Simulation summary

cubic cesium cadmium bromide was studied in PET-OMat-S (machine-learned potential), where its volume equals 35.5 Å³ per atom. In the lab, it shows a volume of 30.28 Å³/atom (diffraction).